formula, space group, system, theory, result, expt.
ZnAl2Se4, I-4, -, DFT (PBE), lattice parameter along the a axis 5.630 angstrom; lattice parameter c 10.99 angstrom, "a = 5.503, c = 10.9 Å (defect chalcopyrite, 298 K)"
Hf2NbN3, P-3m1, "(10-10) surface, 8.3 Å film", PET-OMat-S (machine-learned potential), surface energy σ 2.19 J/m^2, -
2H-WS2, -, "ultrathin sheet, 4-layer", rev-vdW-DF2, EA 4.26 eV, "WS2 (R3m): electron affinity 3.62 eV (film, 1 layer, inverse photoemission with UPS)"
Ga2InSc3N6, R3, -, r²SCAN+D3(BJ), bulk modulus B0 156 GPa, -